Computed values

Crystal & Space group & Case & Functional & Atomic volume [Å3/atom] & measured \\
\hline
ordered In$_{0.75}$Ga$_{0.25}$As$_{0.5}$P$_{0.5}$ & Pmm2 & - & rev-vdW-DF2 & 26.4 & - \\
MoP$_2$ & Cmc2$_1$ & - & SOGGA11 & 14.7 & - \\
LuZrTi$_2$P$_2$ & I4mm & +0.75% biaxial strain parallel to (001) & r²SCAN+D3(BJ) & 16.9 & - \\
rock-salt GaN & Fm-3m & -1% uniaxial strain along [001] & DFT-PBEsol & 9.4 & unstrained GaN (P63mc): volume 11.52 Å³/atom (diffraction) \\
ScCoIr$_2$B$_2$ & Cccm & - & r²SCAN+SOC & 12.0 & - \\
Pb$_2$HgSn$_3$S$_6$ & C2/m & - & HSEsol & 24.6 & - \\
Lu$_3$GaAlN$_5$ & I4mm & - & DFT-HSE06 & 12.0 & - \\
HfSe$_2$Cl$_2$ & P$\bar{1}$ & - & rVV10 & 25.5 & - \\